DFT results

trigonal sodium tellurite (P$\bar{3}$) | HSE06 | computed E$_{g}$ (direct) 4.68 eV
Y3Cu2Ge3 (P-62m) | PBE | E$_{f}$ -0.61 eV atom⁻¹
CuInSnS$_{4}$ thiospinel (Imma) | r2SCAN+rVV10 | ρ$_{calc}$ 4.91 g/cc | energy above the convex hull of competing phases -27 meV per atom | energy of cohesion 3.83 eV atom⁻¹; vs experimental value: CuInSnS4 (cubic, Fd-3m): density = 4.86 g/cm³ (direct density measurement)
rhombohedral PdRhF$_{6}$ (R$\bar{3}$) | r2SCAN | total magnetic moment per atom 0.00 μB/atom
AgWF8 (P21/m) | r2SCAN+U | E$_{f}$ -2.32 eV atom⁻¹
trigonal BaHgO$_{2}$ (P$\bar{3}$1m) | HSE06 | computed E$_{g}$ (direct) 3.40 eV
hexagonal Zr$_{3}$Re$_{3}$Si$_{2}$B (P$\bar{6}$2m) | r2SCAN | E$_{f}$ -0.73 eV atom⁻¹
orthorhombic Cs$_{5}$S$_{2}$Cl (P2$_{1}$2$_{1}$2$_{1}$) | r2SCAN+rVV10 | total magnetic moment per atom 0.00 μB/atom
tetragonal GaAl$_{3}$N$_{4}$ (I$\bar{4}$2m) | r2SCAN | atomic volume 10.7 A^3/atom
monoclinic Na$_{2}$EuScO$_{4}$ (Cm), U: 5, valence: 3 | r2SCAN+U, with Eu³⁺ and U = 5 eV | electronic band gap from Hubbard-corrected r2SCAN with 4f states included 2.54 eV
orthorhombic YbBi$_{2}$ (Cmcm) | r2SCAN | atomic volume 30.0 A^3/atom
orthorhombic Cs$_{2}$Hg$_{3}$Te$_{4}$ (Ibam) | r2SCAN+rVV10 | ρ$_{calc}$ 6.67 g/cc | energy above the convex hull of competing phases -15 meV per atom | energy of cohesion 2.16 eV atom⁻¹
cubic GdIr$_{3}$ (Pm$\bar{3}$m) | r2SCAN | largest site-resolved magnetic moment 6.97 μ_B | magnetisation μ$_{0M}$ 0.00 T | abs((N_↑ − N_↓)/(N_↑ + N_↓)) at E$_{F}$ 0.0 % | energy of the lowest non-ferromagnetic order relative to the ferromagnetic state -2 meV per magnetic atom
tetragonal RbNa$_{2}$PtAu (I4mm) | r2SCAN | computed electronic band gap 0.00 eV
cubic CsRbTe (F$\bar{4}$3m) | r2SCAN | ρ$_{calc}$ 3.40 g/cc | energy above the convex hull of competing phases 28 meV per atom | energy of cohesion 2.45 eV atom⁻¹
hexagonal Mn$_{2}$CrSe$_{3}$ (P6$_{3}$/mcm) | HSE06 | computed electronic band gap 0.51 eV
KRhS2 (R-3m) | r2SCANh | computed electronic band gap 2.03 eV
Ti6Os2Zn (I4/mmm) | r2SCAN+rVV10 | atomic volume 15.5 A^3/atom
shandite-type Ni$_{3}$Pb$_{2}$Se$_{2}$ | r2SCAN | atomic volume 18.9 A^3/atom; vs experimental value: volume = 18.59 Å³/atom (diffraction)
rhombohedral LiTaWO$_{6}$ (R3) | DD-r2SCANH with spin-orbit coupling | computed electronic band gap 6.33 eV
monoclinic Li$_{3}$BaMg (Cm) | r2SCAN | ρ$_{calc}$ 2.02 g/cc | energy of cohesion 1.71 eV atom⁻¹ | DOS(E$_{F}$) 0.543 per eV per atom
rhombohedral NbMo$_{2}$Te$_{5}$I (R3m) | HSE06 with spin-orbit coupling | computed electronic band gap 0.38 eV
orthorhombic Re$_{4}$Os$_{5}$Pd (Amm2) | r2SCAN | atomic volume 14.3 A^3/atom
U2Ir3Zn14 (R-3m) | PBE | ρ$_{calc}$ 10.62 g/cc | energy above the convex hull of competing phases 61 meV per atom | energy of cohesion 2.77 eV atom⁻¹ | DOS(E$_{F}$) 0.91 per eV per atom